{"formula": "CuCr5Se8", "sg": "F-43m", "case": "+2.4% biaxial strain in the (001) plane", "xc": "LAK", "magnetic moment per atom [μB per atom]": 1.1}
{"formula": "trigonal CuGeF6", "sg": "P-3, no. 147", "xc": "DFT (PBEsol)", "remark": "doubtful", "magnetic moment per atom [μB per atom]": 0.0}
{"formula": "bcc Fe", "case": "+1% (110) biaxial strain", "observed": "unstrained Fe (bcc, Im-3m): saturation moment per atom 2.2 μB", "xc": "LDA (VWN)", "magnetic moment per atom [μB per atom]": 2.1}
{"formula": "tetragonal Mn4Co3Pd", "sg": "P4/mmm, no. 123", "xc": "PBEsol+SOC", "magnetic moment per atom [μB per atom]": 2.1}
{"formula": "orthorhombic AgNaMnTe2", "sg": "F222, no. 22", "xc": "hybrid DFT (HSE06)", "magnetic moment per atom [μB per atom]": 0.0}
{"formula": "monoclinic TiZrVTe6", "sg": "Cm, no. 8", "case": "-0.8% (001) biaxial strain", "xc": "r²SCAN+rVV10", "magnetic moment per atom [μB per atom]": 0.2}
{"formula": "rhombohedral CoAg", "sg": "R-3m, no. 166", "case": "pressure: 8 GPa", "xc": "DFT (r2SCAN)", "magnetic moment per atom [μB per atom]": 0.9}
{"formula": "UCoP2", "sg": "P4/nmm", "case": "+3% uniaxial strain along [001]", "xc": "DFT (LDA)", "magnetic moment per atom [μB per atom]": 0.3}
{"formula": "Zr5Mn4Ru", "sg": "P4/mmm", "case": "on the lattice of Nb5Mn4Ru", "xc": "DFT (PBEsol)", "remark": "doubtful", "magnetic moment per atom [μB per atom]": 0.1}
{"formula": "hexagonal CuFeO2", "sg": "P63/mmc, no. 194", "case": "AFM ↑↑↓↓", "observed": "CuFeO2 (delafossite, rhombohedral, R-3m): saturation moment per atom 1.25 μB (powder, in a saturating field, 8 K, pulsed-field magnetization)", "xc": "DFT (PBEsol)", "magnetic moment per atom [μB per atom]": 0.0}
{"formula": "monoclinic MnGeCl4", "sg": "C2/m, no. 12", "xc": "LDA+U", "magnetic moment per atom [μB per atom]": 0.8}
{"formula": "monoclinic Cs2CuSnTeSe3", "sg": "Cm, no. 8", "xc": "hybrid DFT (HSE06)", "magnetic moment per atom [μB per atom]": 0.1}
{"formula": "orthorhombic V3ReS6Se2", "sg": "Imm2, no. 44", "case": "cell parameters taken from Ta3ReS6Se2", "xc": "r²SCAN+D3(BJ)", "magnetic moment per atom [μB per atom]": 0.2}
{"formula": "tetragonal Co4Ni4N", "sg": "I4/mmm, no. 139", "case": "under uniaxial strain of +2.4% in the [001] direction", "xc": "MS1", "magnetic moment per atom [μB per atom]": 1.0}
{"formula": "monoclinic MnGeI4", "sg": "C2/m, no. 12", "xc": "DFT (LDA)", "magnetic moment per atom [μB per atom]": 0.8}
{"formula": "tetragonal Fe4IrCoGe2", "sg": "P-4m2, no. 115", "xc": "DFT (PBEsol)", "magnetic moment per atom [μB per atom]": 1.2}